Computed values

At the PBE level, vacancy-ordered double perovskite Cs2SnCl6 shows a calculated Eg^dir of 2.666 eV. Experiment gives Cs2SnCl6 (Fm-3m) an optical gap of 4.4 eV (cubic vacancy-ordered perovskite, powder, optical absorption).
According to PBE, the (100) surface of RbNaLi2O2 in Pmn21 (6.9 Å film) has a calculated Eg^dir of 1.441 eV.
At the PBEsol level, the (100) orthorhombic Al3PSb2 surface in Imm2 (8.4 Å thin film) shows a calculated Eg^dir of 1.071 eV.
At the RPBE level, trigonal MgCd2Te3 in P3m1 shows a calculated Eg^dir of 1.123 eV.
At the PBE level, monoclinic HfTiO4 in P2_1 shows a calculated Eg^dir of 2.572 eV.
According to r²SCAN, AlBN2 in P3m1 has a calculated Eg^dir of 5.675 eV.
According to HSE06@PBE, HfGeO4 in Cmmm has a calculated Eg^dir of 3.426 eV.
According to TPSS, the (0001) α-quartz SiO2 surface (7.3 Å thin film) has a calculated Eg^dir of 3.893 eV. As measured, bulk SiO2 (P42/mnm) has an optical gap of 8.75 eV (single crystal, 290 K, optical absorption threshold).